First-principles data

r2SCAN predicts that tetragonal Cr1 H1 O2 Sr1 (P4/mmm, no. 123) has a density of 5.23 g cm⁻³ and an energy of cohesion of 4.80 eV/atom.
r2SCAN predicts that PdP3 (Im-3) has a formation enthalpy of -0.3 eV/atom.
r2SCAN gives tetragonal Co4 Li1 Mn1 Si2 (I41/amd, no. 141) a magnetic moment of 0.6 Bohr magnetons per atom.
r²SCAN+rVV10 gives triclinic In1 Te3 Tl3 (P-1, no. 2) a magnetic moment of 0.0 Bohr magnetons per atom.
r2SCAN gives hexagonal La7 Pt3 (P63mc, no. 186) a magnetic moment of 0.0 Bohr magnetons per atom.
r²SCANh gives Cu2In2SiS6 (Cc) a magnetic moment of 0.0 Bohr magnetons per atom.
r2SCAN predicts that YHf2Os3 (P4/mmm) has a computed electronic band gap of 0.0 eV.
r²SCAN+U predicts that Al2O3 (C2/m) has a volume per atom of 9 Å3/atom. In experiments on it, the volume is 9.37 Å³/atom (diffraction).